CuMg in P4/mmm, tetragonal, same cell size and shape as MgNi
functional: PET-OMat-S (machine-learned potential)
remark: doubtful: it relaxed to a cell whose proportions differ from the given one's by over 8%; without LO-TO splitting
highest zone-center phonon: 281 cm-1

B₄TaY in P6/mmm, hexagonal
functional: DFT (PBEsol)
remark: without LO-TO splitting
highest zone-center phonon: 781 cm-1

F₆PbPd in R3̄, rhombohedral, -1% (0001) biaxial strain
functional: r2SCAN meta-GGA
remark: without LO-TO splitting
highest zone-center phonon: 563 cm-1

AlMoPtW in F4̄3m, cubic, same cell size and shape as WMoNiAl
functional: HSE06 hybrid DFT
remark: without LO-TO splitting
highest zone-center phonon: 338 cm-1

Al₂AsBP₂ in P3m1, trigonal
functional: PET-MAD-S 1.6+D3(BJ) (machine-learned potential)
remark: without LO-TO splitting
highest zone-center phonon: 697 cm-1

MgZn5S2Se4 in Cm, -1.5% uniaxial strain along [001], other dimensions held
functional: DFT (PBEsol)
remark: without LO-TO splitting
highest zone-center phonon: 357 cm-1

Al₃AsSb₂ in P3m1, trigonal, -1.6% (0001) biaxial strain
functional: DFT (PBEsol)
remark: without LO-TO splitting
highest zone-center phonon: 360 cm-1

Ruddlesden-Popper Sr2TiO4 in I4/mmm, +1% biaxial strain in the (110) plane
functional: rigid-ion Morse (force field)
remark: without LO-TO splitting
highest zone-center phonon: 692 cm-1
lab value: unstrained Sr2TiO4 (I4/mmm): highest zone-centre phonon = 578 cm⁻¹ (powder, Raman)